Simulation summary

InCo$_2$MnN (space group P4/mmm) by PBEsol → density of states within about 0.2 eV of the Fermi energy 1.054 states/eV per atom, spin polarisation of the electronic states near the Fermi level -14.28 %, G$_{VRH}$ 73.41 GPa, E$_{VRH}$ 189.8 GPa, second-order elastic constant C$_{11}$ 319.0 GPa, second-order elastic constant C$_{12}$ 149.3 GPa
Zr$_3$GeO$_8$ (space group I$\bar{4}$2m) by HSE06 → cell volume per atom 11 Å3/atom; vs measured: volume = 10.91 Å³/atom (diffraction)
Ti$_2$SrPbO$_6$ (space group P4/mmm), at 2 gigapascals by r²SCAN → cell volume per atom 12 Å3/atom
UPd2Pb2 (space group I4/mmm) by r²SCAN → density of states within about 0.4 eV of the Fermi energy 0.780 states/eV per atom, highest spin moment of any atom 2.971 μB